MgSnP (P4/nmm) was studied in MACE-MPA-0 (machine-learned potential), where its ΔE$_{f}$ equals -0.26 eV per atom.

otavite (CdCO3) (R-3c) was studied in PET-OMAD-S (machine-learned potential), where its bulk modulus B equals 100 GPa. In the lab, it shows a bulk modulus of 97 GPa.

Within GGA-PBEsol, tetragonal PbTiO3 (P4mm) (at 5 GPa) is found to have a minimum optical phonon frequency ω$_{min}$ at the Γ point (imaginary modes negative) of 63.16 1/cm, a mean phonon thermal conductivity κ$_{ph}$ at a temperature of 300 K of 4.427 W m-1 K-1, a 300 K lattice thermal conductivity (LTC) transverse to the c axis of 5.124 W m-1 K-1, a c-axis lattice thermal conductivity at 300 K of 3.032 W m-1 K-1 and a lattice thermal conductivity (κ$_{xx}$ + κ$_{yy}$ + κ$_{zz}$)/3 at 300 K with one isotope per element of 4.439 W m-1 K-1. As measured, PbTiO3 (P4mm) at ambient pressure has a thermal conductivity of 2 W/(m K) (single crystal).

NbC (P-6m2) was studied in DFT-LDA, where its cell volume per atom equals 11.2 Å³/atom. When NbC (Fm-3m) is measured, the volume is 11.16 Å³/atom (diffraction).